Crystal; Space group; Case; Theory; Result; experimental value
InGa4P5; I-4m2; on the lattice of InGa4As5; r²SCAN; effective mass of electrons 0.07 m0; -
Rb₂AgInCl₆ double perovskite; Fm3̄m; -; r²SCAN; "theoretical density 3.574 g/cm^3; ⟨dNN⟩ 2.771 angstrom; lattice constant a 10.41 angstrom; mean In-site bond distance (CN = 6) 2.525 angstrom"; -
ZnGeN2; R3m; on the lattice of ZnSiN2; GGA-PBEsol; "⟨dNN⟩ 1.825 angstrom; average distance from the Ge site to the atoms in its nearest-neighbour shell 1.745 angstrom"; -
α-MnSO₄; -; +1.6% uniaxial deformation along [010]; SevenNet-0 (machine-learned potential); "strain-induced change in total energy 0.569 meV atom⁻¹; uniaxial tensile stress (negative in compression) 0.960 GPa"; -
tetragonal AgMnAlF₆; P4₂nm; -; PBE+U; magnetic moment 0.56 μB/atom; -
cubic BaZrO₃; Pm3̄m; initial space group P4mm; GGA-PBEsol; E_form -3.40 eV/atom; formation enthalpy = -1780 kJ/mol (298 K, Barin's thermochemical tables)
orthorhombic SnGe₅; Imm2; +0.8% biaxial strain parallel to (100); rev-vdW-DF2; "N(E) within ~0.2 eV of EF 0.063 states/eV per atom; strain-induced change in total energy 1.169 meV atom⁻¹; mean in-plane normal stress in the tension-positive convention 0.889 GPa"; -
hexagonal CdSnSe₂; P6̄m2; in the CdSnS₂ lattice; r2SCAN+rVV10; "⟨dNN⟩ 2.641 angstrom; average distance from the Se site to the atoms in its nearest-neighbour shell 2.659 angstrom"; -